With CHGNet 0.3.0 (machine-learned potential), we obtain for argutite (GeO₂) a volume per atom of 9.7 A^3/atom. Measurements on it find a volume of 9.23 Å³/atom (diffraction). Calculations on chalcopyrite CdSiP₂ (constrained to the CdSiAs₂ lattice) with PET-OMAD-S+D3(BJ) (machine-learned potential) yield a lowest zone-center optical phonon frequency (negative if imaginary) of 70.39 cm^-1. With PW91, we obtain for NiCoZrSi₂ (space group I4̄m2) (remark: doubtful: it includes the strain energy of another functional's geometry) a formation enthalpy of -0.77 eV atom⁻¹. With DFT (PBE), we obtain for NiSi (space group Fm3̄m) a formation enthalpy of 0.02 eV atom⁻¹. In experiments on NiSi (Pnma), the formation enthalpy is -20.6 kcal/mol (298 K). With r2SCAN+D4, we obtain for Rb (space group I4₁/amd) a calculated band gap of 0.00 eV. Experiment gives Rb (phase not stated) a band gap of 0 eV (a metal, no gap). Calculations on TiHfO4 (space group F-43m) (on the lattice of GeHfO4) with DFT (PBEsol) yield a static εr of 4.5. Measurements on unstrained TiHfO4 (Pbcn) find a static permittivity of 33.3 (ceramic, quenched (high) form). Calculations on A15 GaV₃ with RPBE yield an average DOS within approximately ±0.2 eV of the Fermi level of 1.840 states/eV per atom, a spin polarisation near the Fermi level of -3.12 % and a largest on-site spin moment of 0.143 Bohr magnetons. With DFT-LDA, we obtain for ordered InTe₀.₅Se₀.₅ (space group R3m) (remark: doubtful) a G_VRH of 14.33 GPa, a Hill-averaged Young's modulus of 36.68 GPa, an elastic modulus C11 of 63.54 GPa, an elastic modulus C12 of 20.42 GPa, an elastic modulus C13 of 15.50 GPa and an elastic modulus C33 of 33.55 GPa. Calculations on VZr₂N₃ (space group P6̄m2) with DFT-LDA yield a volume per atom of 10.7 A^3/atom. With DFT (PBEsol), we obtain for NbInPb₂O₆ (space group P4/mmm) a harmonic mean of the directional hole effective masses of 0.647 m0. Calculations on Al₄Ni (space group C2/m) (under an applied pressure of 10 GPa) with DFT-LDA yield a unit cell dimension a of 8.823 angstrom, a b of 2.699 angstrom, a lattice parameter c of 6.441 angstrom, a density ρ of 4.232 g/cm^3, a mean NN distance of 2.486 angstrom and a shortest Ni–neighbor distance in the first coordination shell of 2.465 angstrom. Calculations on Ga₅CuS₈ (space group P4̄2m) with PBE+D3(BJ) (remark: doubtful: it includes the strain energy of another functional's geometry) yield a formation enthalpy of -0.75 eV atom⁻¹. With DFT (PBEsol), we obtain for fcc Ir (space group Fm3̄m) a K0 of 387 GPa. Experiment gives it a bulk modulus of 364 GPa. With non-SCC DFTB (tight binding), we obtain for SiO₂ (space group Ama2) a volume per atom of 14.1 A^3/atom. Measurements on SiO2 (P3221) find a volume of 12.55 Å³/atom (diffraction). With DFT-LDA, we obtain for a sheet of Sb₂SeTe₂ (biaxial in-plane strain ε = -3%) (remark: doubtful) an ionization energy of 5.28 eV. With SCAN, we obtain for ordered TlGaS₀.₅Se₁.₅ (space group P3m1) (remark: doubtful: it includes the strain energy of another functional's geometry) a formation enthalpy of -0.38 eV atom⁻¹.